Calculated properties

With DD-r²SCANH, we obtain for a Lu-on-W substitution in monoclinic ZnWO₄ (1 out of 4) a theoretical maximum gap around the Fermi energy of 1.871 eV, a cell spin magnetic moment of 3 Bohr magnetons and a max. atomic spin moment ms of 0.823 Bohr magnetons.

Calculations on a two-dimensional crystal of BeSe with r²SCAN+D3(BJ) yield a theoretical maximum gap around the Fermi energy of 3.600 eV and a theoretical energy of the lowest unoccupied state relative to the highest occupied state of 3.600 eV.

Calculations on Si7C2Ge5 (space group C2) with RS-DDH yield a theoretical maximum gap around the Fermi energy of 0.866 eV and a theoretical energy of the lowest unoccupied state relative to the highest occupied state of 0.866 eV.

Calculations on a C-on-N substitution (site 1 of 6) in Sc₄InAlN₆ (space group #25) (1 out of 24) with CAM-B3LYP yield a theoretical maximum gap around the Fermi energy of 3.533 eV, a theoretical energy of the lowest unoccupied state relative to the highest occupied state of 3.533 eV, a cell spin magnetic moment of 1 Bohr magnetons and a max. atomic spin moment ms of 0.499 Bohr magnetons.

With r²SCAN+D3(BJ), we obtain for F substituting for S in AgHS (space group C2/m) (1 in 16) a theoretical maximum gap around the Fermi energy of 0.884 eV and a theoretical energy of the lowest unoccupied state relative to the highest occupied state of 0.000 eV.

Calculations on a neutral O monovacancy in LiO (space group #136) (supercell of 32 atoms) with AM05 yield a theoretical maximum gap around the Fermi energy of 3.150 eV and a theoretical energy of the lowest unoccupied state relative to the highest occupied state of 3.150 eV. In the lab, undoped LiO (P63/mmc) shows an optical gap of 3.0 eV (powder, 295 K, UV/Vis diffuse reflectance).

Calculations on a Ge-on-Sn substitution in pyrochlore Gd₂Sn₂O₇ (1 out of 8) with DFT-HSE06 yield a theoretical maximum gap around the Fermi energy of 4.498 eV, a theoretical energy of the lowest unoccupied state relative to the highest occupied state of 4.498 eV, a cell spin magnetic moment of 56 Bohr magnetons and a max. atomic spin moment ms of 6.928 Bohr magnetons. In the lab, undoped Gd2Sn2O7 (Fd-3m) shows a band gap of 4.9 eV (experimental value quoted from Pei et al.).

With DFT-HSE06, we obtain for a two-dimensional crystal of SbSeO a theoretical maximum gap around the Fermi energy of 2.106 eV and a theoretical energy of the lowest unoccupied state relative to the highest occupied state of 2.106 eV.

With HSE06+D3(BJ), we obtain for Hf₂PtS₆ (space group #164) a theoretical maximum gap around the Fermi energy of 1.436 eV and a theoretical energy of the lowest unoccupied state relative to the highest occupied state of 1.436 eV.

Calculations on a Hg-on-Cd substitution in Cu₂CdGeSSe₃ (space group #1) (1 out of 5) with HSEsol yield a theoretical maximum gap around the Fermi energy of 0.992 eV and a theoretical energy of the lowest unoccupied state relative to the highest occupied state of 0.992 eV.

Calculations on a neutral As-on-Al antisite in In3AlAs3Sb (space group Pm) (32-atom cell) with HISS yield a theoretical maximum gap around the Fermi energy of 1.033 eV and a theoretical energy of the lowest unoccupied state relative to the highest occupied state of 1.033 eV.

With r²SCAN+D3(BJ)-ATM, we obtain for a neutral In monovacancy (site 1 of 2) in In₅AlAs₆ (space group #157) (supercell of 36 atoms) a theoretical maximum gap around the Fermi energy of 0.571 eV and a theoretical energy of the lowest unoccupied state relative to the highest occupied state of 0.000 eV.

Calculations on a neutral Ca monovacancy in Ca₂HgBr₆ (space group #12) (supercell of 27 atoms) with HISS yield a theoretical maximum gap around the Fermi energy of 2.033 eV, a theoretical energy of the lowest unoccupied state relative to the highest occupied state of 1.926 eV, a cell spin magnetic moment of 2 Bohr magnetons and a max. atomic spin moment ms of 0.433 Bohr magnetons.

With HISS, we obtain for a neutral Sn monovacancy (site 1 of 2) in Cd₃ZnSn₂O₈ (space group #6) (supercell of 28 atoms) (remark: doubtful) a theoretical maximum gap around the Fermi energy of 1.180 eV.

Calculations on GaSH (space group P1) with HSE06+D3(BJ) yield a theoretical maximum gap around the Fermi energy of 3.094 eV and a theoretical energy of the lowest unoccupied state relative to the highest occupied state of 3.094 eV.

With DFT-HSE06, we obtain for a neutral S vacancy (next to 1 Hg and 3 Zn) in Hg2ZnSTe2 (space group Cm) (36-atom cell) a theoretical maximum gap around the Fermi energy of 0.506 eV and a theoretical energy of the lowest unoccupied state relative to the highest occupied state of 0.506 eV.